With DFT-r2SCAN, we obtain for ZrTaTiSi6 (space group P2) an average DOS within approximately ±0.2 eV of the Fermi level of 0.278 states/eV per atom. Calculations on Zr3ScCd4 (space group I4mm) with r2SCAN+SOC yield an average DOS within approximately ±0.2 eV of the Fermi level of 0.511 states/eV per atom. With BLYP, we obtain for TaIr2Cu (space group I4/mmm) (-0.8% biaxial strain in the (001) plane) an average DOS within approximately ±0.2 eV of the Fermi level of 0.550 states/eV per atom, an average electron speed at the Fermi level of 5.240 10⁵ m/s, an E_strained − E_unstrained of 1.244 meV atom⁻¹ and an average in-plane normal stress (+ tensile, − compressive) of -1.469 GPa. With WC, we obtain for MoCu4 (space group R-3m) (on the lattice of MoPd4) an average DOS within approximately ±0.2 eV of the Fermi level of 0.585 states/eV per atom. With DFT-PBEsol, we obtain for Ti3Co (space group Immm) (+4.5% shear strain between [100] and [001]) an average DOS within approximately ±0.2 eV of the Fermi level of 1.195 states/eV per atom, an average electron speed at the Fermi level of 2.400 10⁵ m/s, an E_strained − E_unstrained of 6.062 meV atom⁻¹ and a τ_shear of 2.991 GPa. Calculations on LaPdNiZn (space group R3m) with MS1 yield an average DOS within approximately ±0.2 eV of the Fermi level of 0.473 states/eV per atom and an average electron speed at the Fermi level of 4.525 10⁵ m/s. With DFT-PBEsol, we obtain for CaLaIrCu (space group Amm2) an average DOS within approximately ±0.2 eV of the Fermi level of 0.565 states/eV per atom, an average electron speed at the Fermi level of 4.019 10⁵ m/s, an arithmetic mean of the Voigt and Reuss shear moduli of 29.07 GPa, a VRH-averaged elastic modulus E of 76.15 GPa, a VRH Poisson's ratio of 0.310 and a vL (polycrystal) of 3.641 km/s. Calculations on RhAuSn2 (space group P-3m1) (on the lattice of NiAuSn2) with DFT (LDA) yield an average DOS within approximately ±0.2 eV of the Fermi level of 0.374 states/eV per atom and an average electron speed at the Fermi level of 9.369 10⁵ m/s. Calculations on HfTiMnRh (space group P4mm) with MS-PBEl yield an average DOS within approximately ±0.2 eV of the Fermi level of 0.233 states/eV per atom and an average electron speed at the Fermi level of 3.937 10⁵ m/s. With DFT-r2SCAN, we obtain for HfPdCuIn (space group F-43m) (+4.5% biaxial strain in the (110) plane, other dimensions held) an average DOS within approximately ±0.2 eV of the Fermi level of 0.408 states/eV per atom, an average electron speed at the Fermi level of 5.266 10⁵ m/s, an E_strained − E_unstrained of 61.34 meV atom⁻¹ and an average in-plane normal stress (+ tensile, − compressive) of 11.57 GPa. With OFR2, we obtain for CdTi5 (space group P-6m2) (at 10 GPa) an average DOS within approximately ±0.2 eV of the Fermi level of 0.818 states/eV per atom. With optB88-vdW, we obtain for NbPt2 (space group P6/mmm) (at 12 GPa) an average DOS within approximately ±0.2 eV of the Fermi level of 1.171 states/eV per atom and an average electron speed at the Fermi level of 4.330 10⁵ m/s. Calculations on CsCl-type IrAl (+2.25% biaxial strain in the (110) plane, other dimensions held) with DFT-PBEsol yield an average DOS within approximately ±0.2 eV of the Fermi level of 0.332 states/eV per atom, an average electron speed at the Fermi level of 3.352 10⁵ m/s, an E_strained − E_unstrained of 22.50 meV atom⁻¹ and an average in-plane normal stress (+ tensile, − compressive) of 11.25 GPa. With DFT (LDA), we obtain for PdPtGe (space group F-43m) an average DOS within approximately ±0.2 eV of the Fermi level of 0.492 states/eV per atom and an average electron speed at the Fermi level of 5.946 10⁵ m/s. Calculations on SnGeIn2S5 (space group R3m) with DFT (LDA) yield an average DOS within approximately ±0.2 eV of the Fermi level of 0.215 states/eV per atom. With WC, we obtain for InGa2Ge (space group P4/mmm) (remark: doubtful) an average DOS within approximately ±0.2 eV of the Fermi level of 0.373 states/eV per atom and an average electron speed at the Fermi level of 11.93 10⁵ m/s. With DFT-HSE06, we obtain for ReGe (space group P213) an average DOS within approximately ±0.2 eV of the Fermi level of 0.495 states/eV per atom. With optB86b-vdW, we obtain for ScZr2 (space group I4/mmm) an average DOS within approximately ±0.2 eV of the Fermi level of 1.545 states/eV per atom. Calculations on SrCdZn2Sn (space group Imm2) with r2SCAN+rVV10+SOC yield an average DOS within approximately ±0.2 eV of the Fermi level of 0.349 states/eV per atom. With WC, we obtain for LaPdGa2Si (space group Imm2) an average DOS within approximately ±0.2 eV of the Fermi level of 0.263 states/eV per atom. Calculations on InCu2SiS4 (space group I-42m) with DFT-HSE06 yield an average DOS within approximately ±0.2 eV of the Fermi level of 0.216 states/eV per atom. Calculations on LaAu4Ag2 (space group I4/mmm) with DFT (LDA) yield an average DOS within approximately ±0.2 eV of the Fermi level of 0.540 states/eV per atom. With DFT-r2SCAN, we obtain for ZrVNb2N4 (space group P3m1) (on the lattice of ZrTaNb2N4) an average DOS within approximately ±0.2 eV of the Fermi level of 0.274 states/eV per atom. Calculations on Mn3ZnC (space group Pm-3m) with DFT-HSE06 yield an average DOS within approximately ±0.2 eV of the Fermi level of 0.118 states/eV per atom, a near-EF spin polarization of 34.00 % and a largest atomic spin magnetic moment of 3.661 μB. When Mn3ZnC (Pm-3m) is measured, the ordered moment is 1.3 μB (powder, for Mn, 295 K, neutron diffraction). Calculations on SrW2Si2C (space group P4/mmm) with rVV10 yield an average DOS within approximately ±0.2 eV of the Fermi level of 0.463 states/eV per atom. With DFT-PBEsol, we obtain for ordered AlP0.75As0.25 (space group R-3m) an average DOS within approximately ±0.2 eV of the Fermi level of 0.301 states/eV per atom, an arithmetic mean of the Voigt and Reuss shear moduli of 53.20 GPa, a VRH-averaged elastic modulus E of 136.0 GPa, a second-order elastic constant C11 of 170.8 GPa, a second-order elastic constant C12 of 64.22 GPa and a second-order elastic constant C13 of 73.11 GPa. With DFT-r2SCAN, we obtain for Ta2SiB (space group P63/mmc) (on the lattice of Ta2GaB) an average DOS within approximately ±0.2 eV of the Fermi level of 0.320 states/eV per atom. With optB88-vdW, we obtain for PdCd (space group Pm-3m) (on the lattice of PdIn) an average DOS within approximately ±0.2 eV of the Fermi level of 0.427 states/eV per atom. With WC, we obtain for Ba2CuZn (space group R3m) an average DOS within approximately ±0.2 eV of the Fermi level of 0.832 states/eV per atom and an average electron speed at the Fermi level of 3.956 10⁵ m/s. With DFT-r2SCAN, we obtain for LaGe2 (space group I41/amd) (on the lattice of LaSi2) an average DOS within approximately ±0.2 eV of the Fermi level of 0.416 states/eV per atom. With SCAN+rVV10, we obtain for CaPtSiGe2 (space group I4mm) (+2.4% biaxial strain in the (110) plane) an average DOS within approximately ±0.2 eV of the Fermi level of 0.297 states/eV per atom, an E_strained − E_unstrained of 9.341 meV atom⁻¹ and an average in-plane normal stress (+ tensile, − compressive) of 3.489 GPa. Calculations on CrB-type nickel monoboride (+2.25% shear strain between [100] and [010]) with AM05 yield an average DOS within approximately ±0.2 eV of the Fermi level of 0.291 states/eV per atom and an average electron speed at the Fermi level of 4.435 10⁵ m/s.